compound & symmetry & case & method & remark & result & experiment \\
\hline
PbSbO$_{2}$I & P2$_{1}$/m, #11 & (010) surface, 10.6 Å slab & HSEsol & doubtful: it includes the strain energy of another functional's geometry & surface energy 0.30 J/m² & - \\
fcc nickel & - & - & HISS & - & electronic density of states near the Fermi level (within about 0.4 eV) 0.645 states/eV per atom; degree of spin polarisation around E$_{F}$ -78.50 %; max. atomic spin moment m$_{s}$ 0.965 Bohr magnetons & ordered moment = 0.6 μB (for Ni, reduced to saturation at 0 K) \\
KAuBr$_{3}$ & - & (100)-oriented film, film thickness ~11 Å, plane indexed on the ordered lattice, Cl replacing the outermost Br atoms & HSE & - & theoretical bandgap 0.75 eV & - \\
GaAl$_{5}$P$_{3}$As$_{3}$ & Pm, #6 & neutral Ga-on-Al antisite (site 2 of 5), vs. pure elements, 24 atoms/cell & LDA & doubtful: it includes the strain energy of another functional's geometry & ΔE$_{f}$ 0.36 eV & - \\
Y4Ir3Au & P4/mmm & Ta substituting for Y (13-fold site), 12.5% Ta & HSE & - & electronic density of states near the Fermi level (within about 0.4 eV) 0.465 states/eV per atom & - \\
MgPb$_{2}$SnSe$_{2}$S$_{2}$ & P2$_{1}$/m, #11 & - & GGA-PBEsol & doubtful: the gap is so narrow that the bands may be inverted & hole effective mass m$_{h}$* harmonically averaged over directions 0.174 m0 & - \\
InAl$_{2}$ & P$\bar{3}$m1, #164 & - & LDA & - & electronic density of states near the Fermi level (within about 0.4 eV) 0.424 states/eV per atom & - \\
2H-molybdenum diselenide & - & Ru-on-Mo substitution, 1 of 8 replaced & B3LYP & - & theoretical energy separation between the highest filled and lowest empty states 0.000 eV; total spin moment per cell 2 Bohr magnetons; max. atomic spin moment m$_{s}$ 0.767 Bohr magnetons & - \\